Calculated properties

According to r²SCAN+rVV10, Ba3Ge2As4 in C2/c has an E_above_hull of 85 meV atom⁻¹, an E_coh of 3.88 eV/atom and a ρ_calc of 5.09 g/cm³. At the r2SCAN meta-GGA level, In3O2Sr7 in Cmmm, No. 65 shows a second-order elastic constant C11 of 66.9 GPa, a second-order elastic constant C12 of 25.2 GPa, a second-order elastic constant C13 of 30.8 GPa, a second-order elastic constant C22 of 65.0 GPa, a second-order elastic constant C23 of 25.0 GPa and a second-order elastic constant C33 of 67.9 GPa. At the r2SCAN meta-GGA level, Mn8MoSc3 in P1, No. 1 shows a formation energy per atom of -0.05 eV/atom. At the GW (G₀W₀@r²SCAN) level, wurtzite BeO shows a calculated minimum direct band gap of 11.18 eV, a quasiparticle residue at the top of the valence band of 0.83 and a Z_CBM of 0.87. Experiment gives it a band gap of 10.6 eV (wurtzite).